Simulation summary

## trigonal Ta$_{5}$Mo [P$\bar{3}$m1]
MS-PBEl results
electronic density of states near the Fermi level (within about 0.2 eV): 1.105 states/eV per atom

## orthorhombic Cs$_{2}$Ca$_{2}$Br$_{5}$Cl [Amm2]
PBEsol results
remark: doubtful
hole effective mass m$_{h}$* harmonically averaged over directions: 1.292 m0

## LaCoSn5 [P4/mmm]
r2SCAN results
formation energy per atom: -0.2 eV/atom

## body-centered tetragonal indium, -0.8% uniaxial strain along [110]
optB86b-vdW results
electronic density of states near the Fermi level (within about 0.2 eV): 0.436 states/eV per atom
average Fermi velocity: 15.28 10⁵ m/s
direction-averaged ω$_{p}$: 10.26 eV
(ρλ)_avg over directions: 7.448 10⁻¹⁶ Ω m²
expt.: unstrained In (I4/mmm): plasma energy = 10.9 eV (unrestricted Drude plus two-Lorentz fit)

## orthorhombic InAsS$_{3}$ [Cmc2$_{1}$]
r2SCAN+rVV10 results
remark: doubtful: it includes the strain energy of another functional's geometry
formation energy per atom: -0.5 eV/atom

## rhombohedral LaCu$_{2}$Si [R$\bar{3}$m]
HISS results
elastic tensor component C$_{13}$: 51.62 GPa
elastic tensor component C$_{33}$: 129.4 GPa
elastic tensor component C$_{44}$: 27.97 GPa
ν$_{H}$: 0.292
polycrystalline longitudinal sound velocity: 4.764 km s⁻¹
aggregate shear-wave velocity V$_{S}$: 2.581 km s⁻¹

## alpha-copper indium diselenide
LDA results
lowest optical phonon frequency at Γ (imaginary shown as negative): 57.99 cm-1

## LaPdZnGe2 [I-4m2]
r2SCAN+SOC results
electronic density of states near the Fermi level (within about 0.2 eV): 0.243 states/eV per atom

## monoclinic iodine monochloride (ICl) [Cm]
HSE06+D3(BJ) results
volume: 36 Å^3/atom
expt.: ICl (P21/c): volume = 35.72 Å³/atom (diffraction)

## LaTiBN [P4/nmm]
MACE-MPA-0 (machine-learned potential) results
Voigt–Reuss–Hill shear modulus: 51.46 GPa
isotropic Young's modulus in the Voigt–Reuss–Hill (VRH) scheme: 136.8 GPa
elastic tensor component C$_{11}$: 197.0 GPa
elastic tensor component C$_{12}$: 132.9 GPa
elastic tensor component C$_{13}$: 93.52 GPa
elastic tensor component C$_{33}$: 180.2 GPa

## trigonal Ir$_{2}$Al$_{2}$Ge [P$\bar{3}$m1]
PBEsol results
remark: without LO-TO splitting
top zone-centre optical mode: 360 cm-1

## LiInS2 [P-3m1]
PBEsol results
volume: 18 Å^3/atom
expt.: LiInS2 (Pna21): volume = 22.43 Å³/atom (diffraction)